Computed values

## orthorhombic BiScSe3 (space group Pnma)
HSE06 results
calculated minimum vertical gap between the valence and conduction bands: 1.83 eV
calculated E_gap with SO coupling: 1.35 eV
crystallographic density D_x: 5.99 g/cm3
ΔE vs. competing phases: 10 meV/atom

## triclinic Mg8Hg3OsS12 (space group P1)
HSE06 results
calculated minimum vertical gap between the valence and conduction bands: 1.22 eV

## rhombohedral Bi2GeTe4 (space group R3m)
HSE06+D3 results
calculated minimum vertical gap between the valence and conduction bands: 0.44 eV
calculated E_gap with SO coupling: 0.00 eV
crystallographic density D_x: 7.63 g/cm3
ΔE vs. competing phases: 16 meV/atom
lab value: Bi2GeTe4 (R-3m): optical gap = 0.23 eV (298 K), band gap = 0.2 eV (0 K); Bi2GeTe4 (trigonal, R-3m): density = 7.512 g/cm³ (X-ray density)

## triclinic CsAs2Te4 (space group P1)
HSE06 results
calculated minimum vertical gap between the valence and conduction bands: 1.43 eV
calculated E_gap with SO coupling: 1.10 eV

## rhombohedral Sb(N3)3 (space group R-3)
HSE06 results
calculated minimum vertical gap between the valence and conduction bands: 3.64 eV
calculated E_gap with SO coupling: 3.42 eV

## orthorhombic BaY2CoO5 (space group Pnma)
HSE06 results
calculated minimum vertical gap between the valence and conduction bands: 3.91 eV
crystallographic density D_x: 6.10 g/cm3
ΔE vs. competing phases: 2 meV/atom

## monoclinic CaBi4O9 (space group P2/c)
HSE06 results
calculated minimum vertical gap between the valence and conduction bands: 2.37 eV
calculated E_gap with SO coupling: 2.13 eV

## rhombohedral AlGeTe (space group R-3m)
r²SCANh results
calculated minimum vertical gap between the valence and conduction bands: 1.38 eV
calculated E_gap with SO coupling: 1.32 eV
crystallographic density D_x: 4.35 g/cm3
ΔE vs. competing phases: -38 meV/atom

## scheelite CaWO4
HSE06 results
calculated minimum vertical gap between the valence and conduction bands: 5.66 eV

## tetragonal AgAl5Se8 (space group P-42m)
HSE06 results
calculated minimum vertical gap between the valence and conduction bands: 2.58 eV

## tetragonal Li2BaSnTe4 (space group I-42m)
HSE06 results
calculated minimum vertical gap between the valence and conduction bands: 1.26 eV
calculated E_gap with SO coupling: 1.25 eV

## tetragonal CdAs2 (space group I4122)
HSE06 results
calculated minimum vertical gap between the valence and conduction bands: 1.50 eV
crystallographic density D_x: 5.69 g/cm3
ΔE vs. competing phases: 6 meV/atom
lab value: density = 5.88 g/cm³ (tetragonal)

## trigonal NiIn2Se4 (space group P-3m1)
HSE06 results
calculated minimum vertical gap between the valence and conduction bands: 1.58 eV

## hexagonal Gd3WO6(BO3) (space group P63)
HSE06 results
calculated minimum vertical gap between the valence and conduction bands: 4.90 eV
calculated E_gap with SO coupling: 4.78 eV

## trigonal GaGeO3 (space group P-31m)
HSEsol results
calculated minimum vertical gap between the valence and conduction bands: 4.16 eV
crystallographic density D_x: 5.19 g/cm3
ΔE vs. competing phases: 51 meV/atom

## monoclinic Bi3SbSe6 (space group P21/m)
HSE06 results
calculated minimum vertical gap between the valence and conduction bands: 1.23 eV
calculated E_gap with SO coupling: 0.88 eV

## rhombohedral AlS (space group R3m)
HSE06+D3 results
calculated minimum vertical gap between the valence and conduction bands: 3.27 eV
crystallographic density D_x: 2.35 g/cm3
ΔE vs. competing phases: 77 meV/atom

## AgIn3Sb2Te2 (space group P-4m2)
HSE06 results
calculated minimum vertical gap between the valence and conduction bands: 0.45 eV

## tetragonal LiTaTeO6 (space group P-421m)
HSE06 results
calculated minimum vertical gap between the valence and conduction bands: 3.70 eV

## hexagonal LaPO4
HSE06 results
calculated minimum vertical gap between the valence and conduction bands: 7.10 eV
lab value: LaPO4 (P21/c): optical gap = 8.0 eV (host exciton creation energy near 10 K)

## triclinic Gd3CuO6 (space group P-1)
r²SCAN results
calculated minimum vertical gap between the valence and conduction bands: 1.26 eV
calculated E_gap with SO coupling: 0.95 eV

## orthorhombic NaLiTe (space group Pnma)
HSE06 results
calculated minimum vertical gap between the valence and conduction bands: 3.22 eV
calculated E_gap with SO coupling: 2.97 eV

## monoclinic HfTeO5 (space group Cc)
HSE06 results
calculated minimum vertical gap between the valence and conduction bands: 3.10 eV
calculated E_gap with SO coupling: 3.07 eV

## KNH2 (space group P21/m)
HSE06 results
calculated minimum vertical gap between the valence and conduction bands: 3.68 eV